| formula | space group | measured | functional | cell volume per atom [Å³/atom] |
|---|---|---|---|---|
| α-quartz BeF2 | - | volume = 11.21 Å³/atom (100 K, diffraction) | DFT (PBEsol) | 11.5 |
| MoSSe | Pnma, orthorhombic | - | rVV10 | 20.1 |